First-principles data

C5H5Br2N (Pca21), under 4.5 GPa / PET-MAD-S 1.6+D3(BJ) (machine-learned potential) / cell volume per atom 10.7 A^3/atom; vs experimental value: C5H5Br2N (Pca21) at ambient pressure: volume 13.58 Å³/atom (297 K, diffraction)